Relaxed structures from a DFT study of Sb on La's site in La2O3 (Ia-3)

They can include metastable forms and reference structures, such as a clean host or a free molecule. Learned potentials proposed many of the starting structures, and made any amorphous part.

A periodic cell (La31O48Sb, charge +2), relaxed in r2SCAN with forces of up to 0.22 eV/Å left:
80
Lattice="0 0 -11.3787 0 11.3787 0 11.3787 0 0" pbc="T T T"
La 5.691 0 -11.376
Sb 11.373 0 -11.374
La 8.564 2.456 -11.339
La 2.834 3.156 -11.321
O 10.017 10.068 -10.565
O 4.154 1.472 -10.214
O 7.318 4.204 -10.228
O 1.586 7.23 -10.232
O 10.556 1.362 -10.073
O 1.308 10.561 -10.025
O 1.167 4.157 -9.908
O 6.868 7.298 -9.941
O 4.421 9.792 -9.946
O 7.231 1.151 -9.794
O 4.219 4.516 -9.793
O 9.942 6.954 -9.795
La 5.718 2.856 -8.859
La 0.042 8.568 -8.926
La 8.923 11.33 -8.573
La 3.156 0.06 -8.545
La 2.523 5.722 -8.523
La 8.22 5.715 -8.542
La 0.061 2.834 -8.223
La 5.666 8.543 -8.223
O 9.938 4.508 -7.302
O 4.217 6.875 -7.261
O 7.178 10.227 -7.317
O 1.471 1.166 -7.224
O 4.513 1.589 -7.16
O 6.872 4.12 -7.166
O 1.148 7.317 -7.179
O 10.231 9.793 -7.233
O 9.788 1.436 -6.96
O 1.588 4.221 -6.865
O 7.259 7.162 -6.874
O 4.077 9.939 -6.872
La 0 -0.001 -5.695
La 2.853 2.523 -5.659
La 8.537 3.156 -5.717
La -0.001 5.688 -5.693
La 5.688 5.689 -5.692
La 2.834 8.222 -5.67
La 8.53 8.851 -5.722
La 5.688 11.377 -5.694
O 7.298 1.438 -4.513
O 4.117 4.217 -4.508
O 9.792 7.155 -4.515
O 1.585 9.943 -4.427
O 10.223 4.062 -4.207
O 4.501 7.258 -4.221
O 6.866 9.789 -4.225
O 9.909 10.213 -4.157
O 4.204 1.151 -4.065
O 1.145 1.583 -4.149
O 7.16 4.505 -4.124
O 1.438 6.867 -4.084
La 5.711 2.838 -3.16
La 11.32 8.541 -3.159
La 8.851 5.658 -2.856
La 2.46 0.043 -2.817
La 3.154 5.664 -2.84
La 8.219 11.318 -2.837
La 11.332 2.815 -2.46
La 5.654 8.523 -2.528
O 1.434 4.422 -1.587
O 7.154 6.863 -1.59
O 4.149 10.233 -1.585
O 10.211 7.222 -1.474
O 10.073 0.817 -1.359
O 6.952 1.585 -1.44
O 4.507 4.08 -1.442
O 0.816 10.027 -1.308
O 4.061 7.172 -1.155
O 7.22 9.906 -1.17
O 9.791 4.149 -1.15
O 1.352 1.305 -0.82
La 8.541 8.219 -0.062
La 2.811 8.919 -0.051
La 0 5.691 -0.002
La 5.689 5.689 -0.001

A periodic cell (La31O48Sb), relaxed in r2SCAN with forces of up to 0.10 eV/Å left:
80
Lattice="0 0 -11.3787 0 11.3787 0 11.3787 0 0" pbc="T T T"
La 0.021 5.688 -11.372
La 8.543 8.207 -11.362
La 2.853 3.17 -11.332
O 4.121 1.458 -10.207
O 7.28 4.209 -10.237
O 1.607 7.215 -10.208
O 9.662 9.768 -10.039
O 1.406 10.427 -10.026
O 1.196 4.133 -9.899
O 6.847 7.247 -9.918
O 4.49 9.758 -9.912
O 7.14 1.126 -9.811
O 10.098 1.744 -9.81
O 4.226 4.509 -9.801
O 9.959 6.815 -9.763
La 5.724 2.832 -8.877
La 11.345 8.557 -8.89
La 8.909 0.026 -8.563
La 3.181 0.029 -8.541
La 2.527 5.709 -8.528
La 8.22 5.658 -8.54
La 11.377 2.839 -8.209
La 5.716 8.528 -8.204
O 1.484 1.141 -7.263
O 9.926 4.528 -7.251
O 4.244 6.852 -7.27
O 7.165 10.224 -7.28
O 4.521 1.572 -7.178
O 6.868 4.084 -7.15
O 1.167 7.295 -7.157
O 10.289 9.804 -7.124
O 7.297 7.14 -6.86
O 4.094 9.918 -6.866
O 9.838 1.465 -6.777
O 1.614 4.252 -6.835
La 0.007 0.01 -5.668
La 2.859 2.527 -5.701
La 8.554 3.164 -5.668
La 0.007 5.698 -5.698
La 5.71 5.681 -5.694
La 2.859 8.198 -5.686
La 8.55 8.871 -5.715
La 5.708 11.37 -5.71
O 7.261 1.453 -4.542
O 4.12 4.216 -4.528
O 9.809 7.168 -4.52
O 1.63 9.912 -4.474
O 6.847 9.767 -4.26
O 1.225 1.586 -4.184
O 10.246 4.121 -4.216
O 4.531 7.25 -4.23
O 4.234 1.151 -4.11
O 7.168 4.526 -4.096
O 1.463 6.85 -4.088
O 9.927 10.197 -4.112
La 5.709 2.835 -3.17
La 11.356 8.524 -3.182
La 2.569 11.377 -2.885
La 3.179 5.66 -2.847
La 8.874 5.697 -2.837
La 8.21 11.374 -2.847
La 11.357 2.86 -2.53
La 5.715 8.514 -2.539
O 9.795 1.359 -1.827
O 1.498 4.486 -1.552
O 7.151 6.829 -1.596
O 4.22 10.182 -1.607
O 6.79 1.539 -1.469
O 4.517 4.076 -1.454
O 10.249 7.285 -1.458
O 1.113 9.859 -1.408
O 4.107 7.136 -1.167
O 7.268 9.891 -1.16
O 9.821 4.276 -1.143
O 1.53 1.266 -0.966
Sb 0.269 11.243 -0.144
La 8.582 2.482 -0.028
La 5.712 5.66 -0.007
La 2.915 8.827 -0.015
La 5.715 11.367 -0.001

A periodic cell (La31O48Sb, charge -2), relaxed in r2SCAN with forces of up to 0.23 eV/Å left:
80
Lattice="0 0 -11.3787 0 11.3787 0 11.3787 0 0" pbc="T T T"
La 8.523 8.207 -11.372
La 5.713 11.365 -11.376
La 2.808 3.14 -11.322
Sb 0.516 0.512 -10.866
O 4.187 1.484 -10.229
O 7.278 4.207 -10.247
O 1.578 7.162 -10.214
O 10.16 1.645 -9.918
O 1.152 4.189 -9.898
O 6.811 7.236 -9.928
O 9.454 9.693 -9.902
O 4.549 9.819 -9.898
O 7.16 1.17 -9.802
O 4.222 4.524 -9.781
O 9.909 6.775 -9.807
O 1.467 10.151 -9.725
La 5.711 2.839 -8.878
La 11.296 8.55 -8.891
La 3.138 0.06 -8.575
La 8.202 5.663 -8.552
La 8.828 -0.001 -8.53
La 2.503 5.714 -8.542
La 0.06 2.807 -8.241
La 5.695 8.547 -8.216
O 9.912 4.52 -7.29
O 4.232 6.856 -7.283
O 7.129 10.232 -7.256
O 1.482 1.152 -7.191
O 4.52 1.602 -7.157
O 1.132 7.277 -7.174
O 6.853 4.098 -7.15
O 10.234 9.794 -7.095
O 1.601 4.222 -6.858
O 7.273 7.144 -6.858
O 4.091 9.912 -6.861
O 9.815 1.483 -6.834
La 11.363 0.004 -5.669
La 2.836 2.504 -5.665
La 8.543 3.167 -5.69
La 5.687 5.687 -5.692
La 11.362 5.687 -5.723
La 2.827 8.202 -5.717
La 8.529 8.862 -5.69
La 5.657 11.365 -5.692
O 7.242 1.454 -4.566
O 9.762 7.13 -4.562
O 1.573 9.911 -4.607
O 4.093 4.234 -4.523
O 10.227 4.122 -4.252
O 6.82 9.764 -4.25
O 1.166 1.574 -4.217
O 4.521 7.275 -4.237
O 4.204 1.13 -4.102
O 7.14 4.521 -4.105
O 1.452 6.812 -4.145
O 9.893 10.206 -4.101
La 5.661 2.826 -3.181
La 0.006 8.521 -3.175
La 8.207 0.007 -2.855
La 8.86 5.692 -2.851
La 3.162 5.699 -2.833
La 2.49 11.296 -2.826
La 11.377 2.854 -2.552
La 5.689 8.534 -2.518
O 9.695 1.478 -1.922
O 1.481 9.445 -1.694
O 1.481 4.549 -1.563
O 7.129 6.822 -1.618
O 4.287 10.241 -1.585
O 6.777 1.577 -1.472
O 4.517 4.092 -1.474
O 10.202 7.281 -1.487
O 1.649 1.467 -1.226
O 7.281 9.894 -1.176
O 9.789 4.286 -1.144
O 4.124 7.132 -1.147
La 8.55 2.488 -0.079
La 0.004 5.715 -0.019
La 5.686 5.653 -0.022
La 2.85 8.832 -0.005

A periodic cell (La31O48Sb, charge -1, atomic moments summing to 0.5 μB), relaxed in r2SCAN with forces of up to 0.15 eV/Å left:
80
Lattice="0 0 -11.3787 0 11.3787 0 11.3787 0 0" pbc="T T T"
La 2.83 3.138 -11.363
La 0.021 5.668 -11.375
La 8.546 8.218 -11.355
La 2.912 8.797 -11.372
Sb 0.508 0.045 -11.323
O 4.121 1.443 -10.235
O 7.262 4.207 -10.247
O 1.611 7.136 -10.221
O 9.58 9.742 -9.963
O 1.192 4.115 -9.904
O 6.834 7.236 -9.919
O 4.52 9.754 -9.918
O 7.112 1.112 -9.815
O 4.22 4.496 -9.804
O 9.928 6.77 -9.794
O 1.448 10.121 -9.845
O 9.971 1.844 -9.749
La 5.711 2.814 -8.891
La 11.318 8.517 -8.875
La 3.154 0.003 -8.567
La 8.885 0.034 -8.555
La 8.215 5.642 -8.548
La 2.527 5.69 -8.535
La -0.001 2.829 -8.225
La 5.726 8.534 -8.207
O 1.485 1.129 -7.272
O 4.253 6.854 -7.28
O 7.164 10.226 -7.268
O 4.52 1.563 -7.198
O 6.864 4.071 -7.159
O 9.929 4.544 -7.247
O 1.174 7.279 -7.151
O 10.28 9.791 -7.101
O 7.308 7.137 -6.853
O 4.096 9.91 -6.861
O 9.847 1.463 -6.755
O 1.615 4.246 -6.834
La 0.018 -0.001 -5.676
La 2.863 2.516 -5.722
La 8.562 3.167 -5.675
La 0.014 5.708 -5.694
La 5.709 5.671 -5.705
La 2.854 8.194 -5.69
La 8.564 8.873 -5.7
La 5.707 11.374 -5.72
O 7.267 1.455 -4.556
O 4.119 4.22 -4.539
O 9.839 7.195 -4.494
O 1.619 9.892 -4.477
O 1.218 1.589 -4.254
O 6.849 9.769 -4.263
O 10.241 4.146 -4.239
O 4.539 7.25 -4.244
O 4.255 1.164 -4.135
O 7.173 4.539 -4.102
O 1.464 6.868 -4.068
O 9.941 10.197 -4.09
La 5.712 2.836 -3.187
La 0.002 8.566 -3.125
La 2.592 11.373 -2.905
La 8.224 0.006 -2.848
La 3.179 5.657 -2.846
La 8.887 5.705 -2.835
La 11.372 2.851 -2.567
La 5.721 8.514 -2.542
O 9.764 1.415 -1.859
O 1.491 4.508 -1.57
O 7.155 6.824 -1.598
O 4.25 10.168 -1.614
O 6.776 1.534 -1.486
O 4.522 4.07 -1.468
O 10.264 7.3 -1.45
O 1.61 1.404 -1.255
O 1.236 9.954 -1.316
O 9.81 4.285 -1.158
O 4.118 7.118 -1.183
O 7.28 9.888 -1.173
La 8.564 2.494 -0.049
La 5.702 5.65 -0.014
La 5.711 11.355 -0.01

A periodic cell (La31O48Sb, charge +1, atomic moments summing to 0.8 μB), relaxed in r2SCAN with forces of up to 0.15 eV/Å left:
80
Lattice="0 0 -11.3787 0 11.3787 0 11.3787 0 0" pbc="T T T"
La 8.58 2.465 -11.356
La 2.845 3.164 -11.337
O 9.927 9.996 -10.405
O 4.155 1.472 -10.213
O 7.314 4.21 -10.224
O 1.594 7.208 -10.224
O 10.452 1.434 -10.019
O 1.178 4.142 -9.905
O 6.873 7.287 -9.936
O 4.473 9.794 -9.931
O 1.368 10.445 -9.943
O 7.22 1.147 -9.8
O 4.237 4.515 -9.786
O 9.943 6.907 -9.796
La 5.728 2.846 -8.859
La 0.03 8.566 -8.915
La 8.922 11.343 -8.564
La 3.177 0.042 -8.546
La 2.532 5.713 -8.527
La 8.226 5.703 -8.54
La 0.053 2.835 -8.214
La 5.682 8.532 -8.218
O 9.941 4.511 -7.293
O 4.23 6.862 -7.262
O 7.174 10.216 -7.306
O 1.483 1.163 -7.236
O 4.53 1.587 -7.152
O 6.878 4.11 -7.159
O 1.163 7.299 -7.168
O 10.242 9.794 -7.2
O 9.81 1.444 -6.913
O 1.601 4.223 -6.858
O 7.273 7.155 -6.865
O 4.096 9.93 -6.865
La 2.86 2.517 -5.663
La 8.551 3.158 -5.705
La 0.008 5.687 -5.693
La 5.699 5.683 -5.691
La 2.845 8.213 -5.676
La 8.538 8.856 -5.714
La 0.012 11.376 -5.686
La 5.703 11.374 -5.692
O 7.303 1.441 -4.516
O 4.123 4.216 -4.51
O 9.795 7.147 -4.524
O 1.596 9.929 -4.465
O 1.165 1.578 -4.171
O 10.233 4.073 -4.213
O 4.517 7.257 -4.223
O 6.865 9.782 -4.227
O 4.221 1.148 -4.078
O 7.165 4.507 -4.117
O 1.452 6.859 -4.088
O 9.916 10.212 -4.146
La 5.715 2.831 -3.163
La 11.343 8.543 -3.165
La 8.864 5.661 -2.854
La 2.473 0.022 -2.81
La 3.168 5.671 -2.835
La 8.226 11.334 -2.834
La 11.359 2.809 -2.47
La 5.672 8.519 -2.523
O 1.455 4.462 -1.58
O 7.159 6.851 -1.59
O 4.185 10.224 -1.585
O 10.011 0.971 -1.462
O 10.223 7.229 -1.475
O 6.92 1.578 -1.444
O 4.524 4.083 -1.449
O 0.971 9.92 -1.373
O 9.807 4.176 -1.151
O 4.081 7.164 -1.154
O 7.24 9.901 -1.166
O 1.445 1.354 -0.931
La 0.013 5.689 0.001
La 5.695 5.684 0
La 8.556 8.214 -0.042
La 2.824 8.911 -0.027
Sb 0.012 11.371 -0.002
La 5.698 11.376 0.001

A periodic cell (La31O48Sb, charge +2), relaxed in r2SCAN with forces of up to 0.17 eV/Å left:
80
Lattice="0 0 -11.3787 0 11.3787 0 11.3787 0 0" pbc="T T T"
La 2.783 3.183 -11.373
La 8.543 8.237 -11.361
La 0.062 0.086 -11.344
La 2.887 8.92 -11.333
O 7.254 4.232 -10.205
O 1.599 7.223 -10.195
O 9.9 9.951 -10.21
O 3.711 1.324 -9.961
O 10.21 1.604 -9.909
O 1.139 4.141 -9.926
O 6.786 7.336 -9.918
O 7.124 1.185 -9.804
O 4.217 4.485 -9.798
O 9.914 6.894 -9.763
O 4.46 10.102 -9.709
O 1.747 10.421 -9.55
La 5.674 2.84 -8.852
La 0.035 8.552 -8.833
Sb 3.217 0.001 -8.536
La 2.516 5.687 -8.536
La 8.208 5.689 -8.537
La 8.876 11.377 -8.537
La 0.041 2.825 -8.238
La 5.679 8.541 -8.22
O 1.748 0.958 -7.521
O 4.461 1.275 -7.362
O 9.914 4.484 -7.31
O 4.217 6.895 -7.279
O 7.124 10.196 -7.268
O 6.789 4.039 -7.154
O 10.21 9.775 -7.16
O 1.14 7.24 -7.147
O 3.711 10.055 -7.112
O 9.9 1.429 -6.866
O 1.598 4.158 -6.873
O 7.253 7.144 -6.867
La 2.889 2.461 -5.743
La 8.548 3.143 -5.709
La 5.678 5.698 -5.683
La 11.371 5.661 -5.688
La 2.789 8.196 -5.699
La 8.543 8.834 -5.686
La 0.06 11.298 -5.724
La 5.708 11.341 -5.686
O 7.249 1.417 -4.587
O 4.087 4.197 -4.561
O 9.808 7.146 -4.517
O 1.604 9.895 -4.473
O 1.196 1.583 -4.335
O 4.242 1.142 -4.167
O 10.198 4.087 -4.243
O 4.51 7.302 -4.236
O 6.846 9.785 -4.224
O 7.149 4.513 -4.126
O 1.459 6.844 -4.118
O 9.953 10.228 -4.132
La 5.687 2.853 -3.194
La 0.006 8.525 -3.143
La 8.226 0.001 -2.854
La 2.534 0.004 -2.848
La 3.171 5.691 -2.845
La 8.846 5.69 -2.847
La 11.377 2.845 -2.549
La 5.682 8.53 -2.498
O 9.95 1.141 -1.561
O 1.456 4.53 -1.582
O 7.149 6.87 -1.57
O 6.847 1.591 -1.469
O 4.506 4.078 -1.458
O 4.24 10.243 -1.526
O 10.195 7.295 -1.448
O 1.195 9.799 -1.36
O 1.605 1.486 -1.222
O 9.809 4.234 -1.175
O 4.088 7.183 -1.129
O 7.254 9.966 -1.114
La 5.711 0.032 -0.006
La 8.547 2.542 -0.008
La 5.681 5.679 -0.015
La 11.375 5.72 -0.009

A periodic cell (La31O48Sb), relaxed in r2SCAN with forces of up to 0.14 eV/Å left:
80
Lattice="0 0 -11.3787 0 11.3787 0 11.3787 0 0" pbc="T T T"
La 5.687 5.668 -11.376
La 8.537 8.206 -11.375
O 3.881 1.276 -10.165
O 7.284 4.234 -10.221
O 1.582 7.203 -10.243
O 9.859 9.921 -10.242
O 10.196 1.594 -9.957
O 1.147 4.133 -9.947
O 6.833 7.287 -9.929
O 7.114 1.148 -9.824
O 4.213 4.471 -9.801
O 9.936 6.888 -9.772
O 4.422 9.874 -9.838
O 1.623 10.397 -9.825
La 0.027 8.553 -8.873
La 5.684 2.83 -8.829
Sb 3.209 11.244 -8.837
La 8.864 0 -8.556
La 2.509 5.691 -8.548
La 8.207 5.7 -8.53
La 11.372 2.848 -8.223
La 5.69 8.523 -8.142
O 9.91 4.54 -7.276
O 4.22 6.799 -7.291
O 7.188 10.21 -7.305
O 1.358 1.264 -7.236
O 6.871 4.119 -7.193
O 1.139 7.279 -7.183
O 10.232 9.79 -7.194
O 4.704 1.746 -7.038
O 9.752 1.455 -6.878
O 1.595 4.254 -6.877
O 7.261 7.153 -6.846
O 4.296 9.731 -6.638
La 2.845 2.471 -5.771
La 0.028 0.009 -5.735
La 5.684 0.004 -5.731
La 8.524 3.165 -5.707
La 0 5.686 -5.704
La 5.669 5.654 -5.699
La 2.853 8.192 -5.686
La 8.546 8.872 -5.702
O 7.303 1.465 -4.496
O 4.082 4.209 -4.53
O 9.79 7.153 -4.54
O 1.582 9.906 -4.528
O 1.159 1.566 -4.22
O 10.207 4.104 -4.242
O 4.53 7.227 -4.214
O 6.891 9.779 -4.215
O 4.219 1.133 -4.099
O 7.14 4.522 -4.116
O 1.448 6.83 -4.087
O 9.918 10.221 -4.119
La 5.668 2.829 -3.207
La 11.369 8.535 -3.196
La 2.512 0.004 -2.88
La 3.167 5.658 -2.861
La 8.85 5.694 -2.863
La 8.209 11.366 -2.87
La 11.377 2.852 -2.55
La 5.7 8.515 -2.552
O 9.913 1.175 -1.602
O 1.455 4.52 -1.568
O 7.147 6.847 -1.581
O 4.238 10.193 -1.582
O 6.813 1.569 -1.457
O 4.513 4.071 -1.455
O 10.2 7.281 -1.469
O 1.157 9.777 -1.455
O 1.575 1.472 -1.187
O 9.782 4.238 -1.172
O 4.103 7.14 -1.165
O 7.257 9.92 -1.13
La 2.84 8.834 -0.086
La 5.714 11.377 -0.051
La 11.368 0.05 -0.046
La 8.517 2.531 -0.017
La 2.802 3.175 -0.005
La 11.363 5.704 -0.014

A periodic cell (La31O48Sb, charge +1, atomic moments summing to 0.8 μB), relaxed in r2SCAN with forces of up to 0.19 eV/Å left:
80
Lattice="0 0 -11.3787 0 11.3787 0 11.3787 0 0" pbc="T T T"
La 0.05 0.047 -11.358
La 8.545 8.22 -11.367
La 2.896 8.887 -11.352
La 5.679 11.367 -11.369
O 7.256 4.21 -10.218
O 1.597 7.188 -10.202
O 9.871 9.935 -10.208
O 3.886 1.348 -10.059
O 4.669 9.711 -10.016
O 10.217 1.597 -9.911
O 1.15 4.117 -9.926
O 6.869 7.258 -9.905
O 7.137 1.164 -9.8
O 4.22 4.494 -9.795
O 9.937 6.879 -9.768
O 1.669 10.383 -9.621
La 5.677 2.826 -8.861
La 0.049 8.557 -8.852
Sb 3.164 0.066 -8.469
La 2.52 5.69 -8.54
La 8.212 5.678 -8.543
La 8.873 11.376 -8.541
La 5.676 8.539 -8.25
La 0.019 2.837 -8.23
O 1.651 1.009 -7.451
O 9.925 4.489 -7.297
O 4.22 6.867 -7.281
O 7.136 10.21 -7.279
O 4.445 1.467 -7.239
O 6.817 4.055 -7.162
O 1.144 7.248 -7.151
O 10.213 9.775 -7.16
O 3.884 10.027 -7.024
O 9.87 1.436 -6.862
O 1.588 4.183 -6.871
O 7.278 7.132 -6.861
La 2.866 2.505 -5.694
La 8.54 3.152 -5.707
La 5.692 5.694 -5.695
La 11.37 5.67 -5.688
La 2.812 8.194 -5.712
La 8.525 8.842 -5.695
La 0.031 11.314 -5.709
La 5.689 11.366 -5.708
O 7.258 1.43 -4.575
O 4.098 4.211 -4.548
O 9.802 7.151 -4.523
O 1.593 9.894 -4.506
O 1.167 1.577 -4.298
O 10.202 4.092 -4.238
O 4.518 7.289 -4.247
O 6.837 9.797 -4.241
O 4.231 1.152 -4.144
O 7.153 4.511 -4.12
O 1.46 6.853 -4.12
O 9.939 10.224 -4.134
La 5.691 2.838 -3.184
La -0.001 8.53 -3.149
La 3.171 5.69 -2.853
La 8.851 5.69 -2.849
La 2.52 11.374 -2.848
La 8.213 11.372 -2.845
La -0.001 2.848 -2.537
La 5.691 8.529 -2.514
O 9.947 1.146 -1.573
O 1.464 4.527 -1.58
O 7.153 6.855 -1.573
O 4.232 10.232 -1.598
O 6.862 1.581 -1.481
O 4.521 4.089 -1.464
O 10.206 7.279 -1.454
O 1.171 9.812 -1.412
O 1.596 1.482 -1.197
O 9.801 4.226 -1.172
O 4.096 7.157 -1.168
O 7.272 9.934 -1.148
La 8.534 2.515 -0.011
La 2.82 3.178 -0.004
La 5.686 5.688 -0.001
La 11.377 5.708 -0.005

A periodic cell (La31O48Sb), relaxed in r2SCAN with forces of up to 0.12 eV/Å left:
80
Lattice="0 0 -11.3787 0 11.3787 0 11.3787 0 0" pbc="T T T"
Sb 0.015 0.015 -11.363
La 8.529 8.21 -11.37
La 5.726 11.369 -11.36
La 2.828 3.16 -11.334
O 4.136 1.47 -10.213
O 7.293 4.213 -10.229
O 1.589 7.228 -10.19
O 10.504 1.374 -10.095
O 9.603 9.763 -9.989
O 1.283 10.504 -10.005
O 1.168 4.136 -9.911
O 6.827 7.253 -9.925
O 4.49 9.827 -9.89
O 7.228 1.19 -9.794
O 4.214 4.511 -9.805
O 9.951 6.825 -9.777
La 5.713 2.844 -8.869
La 11.334 8.566 -8.881
La 3.158 0.049 -8.553
La 2.51 5.712 -8.536
La 8.212 5.689 -8.543
La 8.864 11.341 -8.508
La 0.047 2.829 -8.221
La 5.687 8.539 -8.215
O 9.926 4.496 -7.307
O 4.226 6.855 -7.278
O 7.144 10.223 -7.269
O 1.467 1.167 -7.244
O 4.509 1.576 -7.167
O 6.856 4.102 -7.155
O 1.151 7.29 -7.166
O 10.263 9.805 -7.101
O 9.823 1.49 -6.89
O 1.577 4.213 -6.869
O 7.274 7.154 -6.859
O 4.07 9.925 -6.886
La 11.369 0.022 -5.653
La 2.843 2.51 -5.668
La 8.54 3.166 -5.692
La 5.691 5.693 -5.691
La 11.361 5.698 -5.714
La 2.837 8.212 -5.691
La 8.54 8.861 -5.688
La 5.665 11.361 -5.682
O 7.253 1.456 -4.556
O 1.604 9.95 -4.556
O 4.098 4.227 -4.527
O 9.771 7.139 -4.539
O 1.191 1.588 -4.151
O 10.222 4.113 -4.233
O 4.52 7.273 -4.227
O 6.842 9.772 -4.242
O 4.215 1.152 -4.088
O 7.152 4.526 -4.112
O 1.452 6.827 -4.127
O 9.914 10.222 -4.099
La 5.689 2.844 -3.173
La 0.008 8.53 -3.17
La 8.209 0.009 -2.852
La 3.164 5.689 -2.842
La 8.859 5.695 -2.84
La 2.498 11.333 -2.813
La 11.338 2.87 -2.515
La 5.692 8.541 -2.519
O 9.762 1.388 -1.776
O 1.487 4.49 -1.556
O 7.137 6.843 -1.607
O 1.39 9.603 -1.617
O 4.279 10.263 -1.576
O 4.493 4.075 -1.456
O 10.221 7.282 -1.466
O 6.822 1.604 -1.433
O 4.109 7.146 -1.157
O 7.283 9.914 -1.159
O 9.801 4.28 -1.117
O 1.373 1.284 -0.874
La 8.566 2.498 -0.048
La 0.021 5.727 -0.012
La 5.698 5.666 -0.019
La 2.871 8.866 -0.039

A periodic cell (La31O48Sb), relaxed in r2SCAN with forces of up to 0.15 eV/Å left:
80
Lattice="0 0 -11.3787 0 11.3787 0 11.3787 0 0" pbc="T T T"
Sb 0.015 0.039 -11.36
La 8.52 8.202 -11.376
La 5.716 11.368 -11.361
La 2.826 3.16 -11.339
O 4.133 1.47 -10.211
O 7.283 4.212 -10.23
O 1.578 7.226 -10.195
O 10.493 1.381 -10.093
O 9.552 9.732 -9.965
O 1.283 10.496 -9.993
O 1.164 4.128 -9.912
O 6.815 7.245 -9.931
O 4.499 9.824 -9.893
O 7.223 1.185 -9.79
O 4.204 4.504 -9.81
O 9.944 6.807 -9.783
La 5.711 2.843 -8.869
La 11.319 8.558 -8.882
La 3.164 0.039 -8.551
La 2.501 5.712 -8.542
La 8.204 5.682 -8.546
La 8.852 11.335 -8.502
La 0.044 2.825 -8.215
La 5.685 8.534 -8.213
O 9.918 4.492 -7.307
O 4.219 6.849 -7.285
O 7.143 10.225 -7.258
O 1.471 1.166 -7.245
O 4.505 1.568 -7.168
O 6.847 4.102 -7.156
O 1.133 7.276 -7.174
O 10.26 9.797 -7.095
O 9.822 1.484 -6.886
O 1.573 4.206 -6.872
O 7.268 7.153 -6.858
O 4.073 9.916 -6.883
La 11.373 0.012 -5.66
La 2.841 2.504 -5.663
La 8.533 3.159 -5.698
La 5.683 5.688 -5.691
La 11.357 5.686 -5.716
La 2.825 8.201 -5.707
La 8.536 8.856 -5.679
La 5.658 11.354 -5.677
O 7.248 1.451 -4.555
O 1.605 9.945 -4.569
O 4.094 4.224 -4.527
O 9.768 7.128 -4.545
O 1.188 1.577 -4.151
O 10.213 4.099 -4.235
O 4.508 7.271 -4.231
O 6.841 9.773 -4.235
O 4.207 1.141 -4.088
O 7.144 4.518 -4.113
O 1.447 6.814 -4.139
O 9.913 10.223 -4.094
La 5.681 2.834 -3.172
La 0.005 8.515 -3.176
La 8.206 0.01 -2.851
La 3.153 5.684 -2.842
La 8.852 5.686 -2.846
La 2.5 11.316 -2.823
La 11.333 2.863 -2.524
La 5.69 8.532 -2.526
O 9.768 1.369 -1.76
O 1.477 4.483 -1.564
O 7.13 6.835 -1.61
O 1.413 9.555 -1.649
O 4.281 10.262 -1.578
O 4.49 4.073 -1.463
O 10.218 7.274 -1.471
O 6.823 1.606 -1.432
O 4.106 7.146 -1.154
O 7.278 9.913 -1.161
O 9.793 4.271 -1.127
O 1.379 1.282 -0.884
La 8.554 2.499 -0.048
La 0.013 5.719 -0.009
La 5.687 5.662 -0.021
La 2.864 8.857 -0.036

A periodic cell (La31O48Sb, charge -1, atomic moments summing to 0.5 μB), relaxed in r2SCAN:
80
Lattice="0 0 -11.3787 0 11.3787 0 11.3787 0 0" pbc="T T T"
La 8.51 2.553 -11.359
La 5.67 5.712 -11.367
La 11.359 5.683 -11.365
La 2.823 8.889 -11.313
O 4.088 1.475 -10.207
O 7.246 4.249 -10.215
O 1.575 7.11 -10.228
O 9.801 9.966 -10.233
O 1.151 4.109 -9.903
O 6.848 7.292 -9.911
O 4.568 9.803 -9.913
O 7.092 1.152 -9.788
O 9.965 1.801 -9.767
O 4.228 4.549 -9.771
O 9.883 6.859 -9.805
O 1.603 9.983 -9.57
La 5.668 2.849 -8.854
La 0.003 8.533 -8.832
La 8.868 0.065 -8.541
La 2.509 5.69 -8.528
La 8.199 5.692 -8.533
La 3.143 11.375 -8.531
La 11.354 2.847 -8.223
La 5.688 8.554 -8.196
O 1.454 1.173 -7.274
O 9.911 4.554 -7.252
O 4.222 6.861 -7.265
O 7.148 10.239 -7.27
O 10.19 9.804 -7.159
O 4.527 1.611 -7.134
O 6.841 4.111 -7.14
O 1.144 7.266 -7.133
O 9.778 1.466 -6.799
O 1.588 4.245 -6.834
O 7.267 7.155 -6.846
O 4.108 9.928 -6.822
La 5.691 0.018 -5.694
La 11.374 0.001 -5.701
La 2.829 2.528 -5.692
La 8.532 3.184 -5.673
La 5.676 5.696 -5.679
La 11.377 5.69 -5.668
La 2.824 8.217 -5.687
La 8.521 8.879 -5.699
O 7.274 1.468 -4.514
O 4.09 4.237 -4.52
O 9.777 7.165 -4.518
O 1.552 9.906 -4.522
O 1.131 1.589 -4.272
O 10.221 4.108 -4.214
O 4.511 7.29 -4.222
O 6.841 9.802 -4.213
O 4.229 1.163 -4.115
O 7.139 4.532 -4.094
O 1.447 6.869 -4.087
O 9.892 10.226 -4.133
La 5.675 2.848 -3.161
La 11.334 8.552 -3.164
La 2.533 0.022 -2.847
La 3.163 5.705 -2.83
La 8.861 5.678 -2.837
La 8.199 11.358 -2.828
La 0.048 2.843 -2.496
La 5.662 8.54 -2.498
O 9.943 1.16 -1.569
O 1.447 4.589 -1.574
O 7.15 6.863 -1.579
O 4.204 10.211 -1.577
O 6.837 1.573 -1.476
O 4.534 4.129 -1.451
O 10.202 7.251 -1.469
O 1.791 1.624 -1.403
O 1.13 9.807 -1.415
O 9.785 4.221 -1.166
O 7.232 9.914 -1.155
O 4.088 7.168 -1.143
Sb 11.033 11.047 -0.325
La 5.662 0.018 -0.001
La 2.828 3.159 -0.005
La 8.534 8.217 -0.025
